Computed values

rhombohedral Rh2BaSb [R-3m] / HSE06 (remark: doubtful: it includes the strain energy of another functional's geometry) / formation energy: -0.76 eV per atom
orthorhombic Mg2SiO4 (dimagnesium silicate) [Fddd] / SCAN+rVV10 (remark: doubtful: it includes the strain energy of another functional's geometry) / formation energy: -3.10 eV per atom; vs observed: Mg2SiO4 (olivine, Pnma): formation enthalpy -2175.7 kJ/mol (298.15 K)
monoclinic FeCr2S4 (iron thiochromite) [C2/m] / PBEsol / formation energy: -0.73 eV per atom; vs observed: FeCr2S4 (Fd-3m): formation enthalpy -488 kJ/mol (at 298 K, by galvanic cell measurements)
tetragonal IrTi2Si2 [P4/mbm] / HSE06 (remark: doubtful: it includes the strain energy of another functional's geometry) / formation energy: -1.04 eV per atom
orthorhombic GaCu4Ge [Imma] / r2SCAN / formation energy: 0.00 eV per atom
monoclinic Mg3CaBa4Ge4 [Pm] / r2SCAN / formation energy: -0.61 eV per atom
cubic AlCuCoTa [F-43m] / WC (remark: doubtful: it includes the strain energy of another functional's geometry) / formation energy: -0.29 eV per atom
tetragonal ordered CoGa0.8Al0.2 [P4/mmm] / PET-OMat-S (machine-learned potential) / formation energy: -0.34 eV per atom
Nb3V3C4 [Amm2] / LDA / formation energy: -0.22 eV per atom
orthorhombic Cd8PbSnSe2Te8 [Cmmm] / PBEsol / formation energy: -0.31 eV per atom
orthorhombic CuNiSc [Cmcm] / PET-OMat-S (machine-learned potential) / formation energy: -0.38 eV per atom
orthorhombic SnNi2Y2 [Immm] / PBEsol / formation energy: -0.62 eV per atom